[DFT (LDA)] Zn8S7Se (space group P-4m2, no. 115): calculated largest energy gap near the Fermi level = 1.658 eV, calculated energy separation between the highest filled and lowest empty states = 1.658 eV
[hybrid DFT (HSE06)] Hg2NBr (space group P63/mmc): calculated largest energy gap near the Fermi level = 2.061 eV, calculated energy separation between the highest filled and lowest empty states = 2.061 eV
[PBE0] InNaCs2H6 (space group Fm-3m, no. 225): calculated largest energy gap near the Fermi level = 2.894 eV, calculated energy separation between the highest filled and lowest empty states = 2.894 eV
[hybrid DFT (HSE06)] In2ScRbCl6 (space group R3, no. 146), Pt-on-In substitution (PtIn) (site 2 of 2), substituted fraction x = 1/6: calculated largest energy gap near the Fermi level = 2.083 eV, calculated energy separation between the highest filled and lowest empty states = 0.000 eV, net μ_spin per cell = 1 μ_B, maximum site-projected spin moment = 0.665 μ_B
[HSEsol] CrPO5 (space group Cc, no. 9), W-on-Cr substitution (WCr), substituted fraction x = 1/4: calculated largest energy gap near the Fermi level = 2.252 eV, calculated energy separation between the highest filled and lowest empty states = 2.252 eV, net μ_spin per cell = 4 μ_B, maximum site-projected spin moment = 1.662 μ_B
[hybrid DFT (HSE06)] Ga2In2S3Te (space group Pm, no. 6): calculated largest energy gap near the Fermi level = 1.655 eV, calculated energy separation between the highest filled and lowest empty states = 1.655 eV
[N12] Ga4In4S3Se5 (space group P3m1, no. 156), neutral S-on-Se antisite (SSe) (site 1 of 5), calculated in a cell of 48 atoms: calculated largest energy gap near the Fermi level = 0.731 eV, calculated energy separation between the highest filled and lowest empty states = 0.731 eV
[hybrid DFT (HSE06)] TiAu3NaTe4 (space group P-43m, no. 215), Se-on-Te substitution (SeTe), doped with 6.25% selenium: calculated largest energy gap near the Fermi level = 1.307 eV, calculated energy separation between the highest filled and lowest empty states = 1.307 eV
[AM05] anatase (titanium dioxide), Hf-on-Ti substitution (HfTi), doped at 1 in 10, biaxially strained by -1% in the (001) plane: calculated largest energy gap near the Fermi level = 2.365 eV, calculated energy separation between the highest filled and lowest empty states = 2.365 eV; vs lab value: undoped TiO2 (anatase, I41/amd): band gap = 3.2 eV
[hybrid DFT (HSE06)] Cd2SSe (space group I41/amd, no. 141), neutral Se vacancy (VSe), calculated in a cell of 32 atoms: calculated largest energy gap near the Fermi level = 0.255 eV, calculated energy separation between the highest filled and lowest empty states = 0.000 eV
[HISS] VTiCl6 (space group C2/m, no. 12), Cd-on-vanadium substitution (Cd_V), substituted fraction x = 1/4: calculated largest energy gap near the Fermi level = 1.734 eV, calculated energy separation between the highest filled and lowest empty states = 1.734 eV, net μ_spin per cell = 3 μ_B, maximum site-projected spin moment = 2.411 μ_B
[TASK] ZnK2Te2 (space group C2/c, no. 15), neutral Te vacancy (VTe), calculated in a cell of 30 atoms: calculated largest energy gap near the Fermi level = 2.382 eV, calculated energy separation between the highest filled and lowest empty states = 2.382 eV; vs lab value: undoped ZnK2Te2 (Ibam): band gap = 3.0 eV (powder, optical)